Computed values

CaCo₂As₂ (I4/mmm, no. 139) / HISS / electronic density of states near the Fermi level (within about 0.2 eV) 0.262 states/eV per atom / spin polarization around the Fermi energy 12.78 % / highest spin moment of any atom 1.008 μ_B; vs experiment: ordered moment = 0.37 μB (for Co, 10 K, saturation magnetisation)
BiTeSe₃ (P2₁/m, no. 11) / LAK (remark: doubtful: it includes the strain energy of another functional's geometry) / formation energy per atom -0.01 eV/atom
aluminium niobate (P2₁2₁2, no. 18), (100) in-plane biaxial strain of +1%, no out-of-plane cell relaxation / SevenNet-l3i5 (machine-learned potential) / strain energy per atom 2.937 meV per atom / mean in-plane normal stress in the tension-positive convention 4.380 GPa
CuInSbS₄ (Imma, no. 74) / SevenNet-0 (machine-learned potential) / shear modulus (VRH average) 18.04 GPa / Hill-averaged Young's modulus 49.39 GPa / Hill-averaged Poisson ratio 0.369 / longitudinal wave speed c_L in a polycrystal 4.339 km/s / S-wave velocity of the polycrystalline material 1.975 km/s / Debye temperature from elastic constants 236.7 K
KNaAl2Ge2 (P4mm), at 6 GPa / DFT (PBEsol) (remark: without LO-TO splitting) / highest phonon wavenumber at q = 0 (without LO–TO splitting) 355 cm^-1
Be4FeGe (F-43m) / PET-OMat-S (machine-learned potential) / shear modulus (VRH average) 123.7 GPa / Hill-averaged Young's modulus 291.1 GPa / elastic stiffness coefficient c11 346.8 GPa / elastic stiffness coefficient c12 51.41 GPa / elastic stiffness coefficient c44 109.9 GPa / Hill-averaged Poisson ratio 0.176
In₂SbTe₃ (P-3m1, no. 164) / BEEF-vdW / electronic density of states near the Fermi level (within about 0.4 eV) 0.278 states/eV per atom
titanium monocarbide (P6₃/mmc, no. 194) / DFT (PBEsol) / electronic density of states near the Fermi level (within about 0.2 eV) 0.259 states/eV per atom / ⟨v_F⟩ 4.332 10⁵ m/s / shear modulus (VRH average) 144.5 GPa / Hill-averaged Young's modulus 361.9 GPa / E − E_rocksalt 462.5 meV per atom / Hill-averaged Poisson ratio 0.252; vs experiment: TiC (Fm-3m): shear modulus = 192.9 GPa (isotropic average); TiC (face centered cubic, Fm-3m): Poisson's ratio = 0.19; TiC (phase not stated): Young's modulus = 450 GPa (fibre, tensile)